Simulation summary

Experiment gives unstrained AgGaSe2 (I-42d) a volume of 24.42 Å³/atom (diffraction). HSE gives chalcopyrite silver selenogallate in I-42d (+2.4% uniaxial strain along [110]) a V/N of 25 Å3/atom.
GGA-PBEsol gives tetragonal MgIn₂SnAs₄ in I-42m (+1.5% biaxial strain in the (001) plane) a V/N of 28 Å3/atom.
SCAN+rVV10 predicts that trigonal FrAu₃S₂ in P-3m1 has a V/N of 29 Å3/atom.
GGA-PBEsol gives monoclinic Al₂B₂PAs₃ in Cm a V/N of 17 Å3/atom.
Measurements on PtSn (P63/mmc) find a volume of 19.81 Å³/atom (diffraction). revTPSS predicts that NiAs-type PtSn has a V/N of 20 Å3/atom.
CHGNet 0.3.0 (machine-learned potential) predicts that YNi2B2C in I4/mmm (+1.2% biaxial strain in the (100) plane) has a V/N of 11 Å3/atom.
r²SCAN gives cubic beryllium telluride in F-43m (-1.2% biaxial strain in the (110) plane) a V/N of 22 Å3/atom.
PET-OMAD-S (machine-learned potential) gives Ta2CrIr in P4/mmm (-2.4% biaxial strain in the (001) plane) a V/N of 15 Å3/atom.